RbAgCdTe2 (Pnma)
functional: HSE06+D3
volume per atom: 31.3 Å3/atom

CrRh3O6 (R-3)
functional: r2SCAN meta-GGA
remark: without scattering by spins
lattice thermal conductivity κa at 300 K from r2SCAN BTE calculations: 46.75 W/(m·K)
lattice thermal conductivity along the b axis at 300 K (BTE, r2SCAN): 46.75 W/(m·K)
phonon thermal conductivity along the c axis at 300 K from r2SCAN Boltzmann transport calculations: 44.79 W/(m·K)
isotopically pure average lattice thermal conductivity at 300 K (r2SCAN, BTE): 46.19 W/(m·K)
phonon thermal conductivity κph in the direction where it is highest, from the Boltzmann equation with r2SCAN at 300 K: 46.75 W/(m·K)

tin sesquiselenide (Pnma)
functional: r2SCAN+rVV10
ΔHf: -0.45 eV per atom

CaNb2CN2 (P6_3/mmc)
functional: r2SCAN meta-GGA
net magnetization: 0.00 μB/atom

TlGe2BO6 (I4_1/a), temperature: 300
functional: r2SCAN meta-GGA
phonon thermal conductivity along the c axis at 300 K from r2SCAN Boltzmann transport calculations: 1.10 W/(m·K)

Fe2O(CO2)F4 (P2_1/c)
functional: r2SCAN+U+rVV10
ΔHf: -2.04 eV per atom

6H-gallium phosphide
functional: HSE06 hybrid DFT
calculated minimum vertical gap between the valence and conduction bands: 2.38 eV
experiment: GaP (F-43m): smallest direct gap = 2.78 eV (298 K, at zone centre)

alpha-titanium silicon carbide
functional: r2SCAN meta-GGA
modulus of rigidity (G): 148 GPa
modulus of elasticity: 354 GPa
experiment: shear modulus = 144 GPa (polycrystal, 298 K, resonant ultrasound spectroscopy), Young's modulus = 343 GPa (300 K, resonant ultrasound spectroscopy)

Ba3V2S8 (I-43d)
functional: r2SCAN meta-GGA
ρ_calc: 3.36 g/cc
E_compound − E_competing phases: 14 meV per atom
cohesive energy: 4.70 eV per atom

α-vanadyl sulfate, temperature: 300
functional: Boltzmann equation in r2SCAN+U
mean relative phonon linewidth at 300 K (r2SCAN+U): 1.4 %
wave-like tunneling fraction of the lattice thermal conductivity at 300 K from the Boltzmann transport equation with r2SCAN+U: 2.99 %

Li3MgHf8Zr4N16 (I4/mmm)
functional: DFT (PBEsol)
ρ_calc: 9.67 g/cc
E_compound − E_competing phases: 19 meV per atom
Fermi-level density of states: 0.13 per eV per atom

MgScZr2N4 (P4/mmm)
functional: r2SCAN meta-GGA
ΔHf: -1.86 eV per atom

Ta4Ag7Al29 (P4/mmm)
functional: r2SCAN meta-GGA
ωp,mid/ωp,max (principal values): 1
solar-weighted absorptance of a planar surface: 23 %
visible light transmittance of a film 10 nm thick: 17 %
plasmonic quality factor −ε1/ε2 at 633 nm: 0.88
reflectivity at 633 nm: 75 %
absolute reflectance anisotropy between polarizations at 633 nm: 1 points

Li2SnS2 (P-3m1)
functional: r2SCAN meta-GGA
calculated bandgap: 1.67 eV

zinc tin phosphide (Pna2_1), temperature: 300
functional: r2SCAN meta-GGA
phonon thermal conductivity along the c axis at 300 K from r2SCAN Boltzmann transport calculations: 35.93 W/(m·K)
r2SCAN isotope effect P = (κ_pure − κ_nat)/κ_nat on the lattice thermal conductivity at 300 K: 12.3 %
experiment: ZnSnP2 (I-42d): thermal conductivity = 4.2 W/(m K) (polycrystal, 300 K, flash thermal diffusivity)

Y4Ga2N (I4/mmm)
functional: r2SCAN meta-GGA
ρ(300 K) for 8 nm × 8 nm wire (r2SCAN, SOC-corrected where applicable): 104.3 micro-ohm cm
Drude momentum relaxation time of electrons at 300 K in r2SCAN, with any spin-orbit coupling correction included: 12.7 fs
Ziman resistivity ρe-ph at T = 77 K (r²SCAN plus SOC correction, if any): 15.16 micro-ohm cm
plasma energy ħω_p calculated with r2SCAN, including any SOC shift: 2.23 eV
r2SCAN phonon-limited temperature coefficient of resistivity α at 300 K with any correction for spin-orbit coupling: 0.351 % per K
ratio of the largest to the smallest principal resistivity: 1.59